Computed values

| Crystal | Symmetry | Method | a-axis lattice constant [Å] | Unit-cell edge length b [Å] | c [Å] | experiment |
|---|---|---|---|---|---|---|
| Cu2ZnSiS4 | Pmn21 | r2SCAN | 7.311 | 6.410 | 6.116 | a = 7.437, b = 6.4, c = 6.139 Å (single crystal, 296 K, single-crystal X-ray diffraction, on the paper's own axes) |